Computed values

1. Ca3SiTe (#187): DFT (PBEsol) formation enthalpy -0.78 eV atom⁻¹
2. RbAlO2 (Fd-3m), +1.6% biaxial strain in the (111) plane: DFT (PBE) average volume per atom 17.1 A^3/atom; vs expt.: unstrained RbAlO2 (Fd-3m): volume 15.47 Å³/atom (diffraction)